VNi₃ (I4/mmm), at the lattice parameters of TaNi₃
functional: OFR2
theoretical band gap: 0.00 eV

lithium platinate (C2/m), under uniaxial strain of +2.25% in the [100] direction, other dimensions fixed
functional: PBEsol
theoretical band gap: 1.92 eV
experiment: unstrained Li2PtO3 (C2/m): band gap = 2.3 eV (UV-visible reflectance)

WMo₂S₂Se₄ (Cm), -1.2% [010] uniaxial strain
functional: TASK
theoretical band gap: 1.27 eV

rock salt indium nitride, -0.8% isotropic strain within the (110) plane
functional: HSE06
theoretical band gap: 1.12 eV
experiment: InN (phase not stated): band gap = 0.7 eV (298 K, low doping, approximate)

Ti₃Ni₂Zn₃ (P6̄2m), at the lattice parameters of Ti₃Ni₂Au₃
functional: HSE06
theoretical band gap: 0.00 eV

Cd₂Zn₂SeS₃ (C2)
functional: LDA
theoretical band gap: 1.13 eV

NbRuNiAl (I4̄m2)
functional: HSE03+SOC
theoretical band gap: 0.00 eV

BaAg2O2 (I41/amd)
functional: DD-r2SCANH
theoretical band gap: 3.55 eV

Ga₅Al₂P₃Sb₄ (R3m)
functional: r2SCAN
theoretical band gap: 0.00 eV

Mg₂CdZn₃S₆ (P3m1)
functional: r2SCAN0
theoretical band gap: 4.12 eV

Ti₂IrSi₅ (C222)
functional: HISS+SOC
theoretical band gap: 0.00 eV

PtAu (P3̄m1)
functional: HSE06
theoretical band gap: 0.00 eV
experiment: Au0.5Pt0.5 (alloy): band gap = 0 eV (metallic, no gap)

Hf₄RhIn (P4/mmm), +1.2% isotropic strain within the (001) plane
functional: HSE06
theoretical band gap: 0.00 eV

CaLaZnIn (F4̄3m)
functional: HSE06
theoretical band gap: 0.00 eV

InGaAl₂N₄ (I4̄2m)
functional: HSE06
theoretical band gap: 3.14 eV

CuAl2-type Zr₂Ni
functional: WC
theoretical band gap: 0.00 eV
experiment: band gap = 0 eV (a metal, no gap)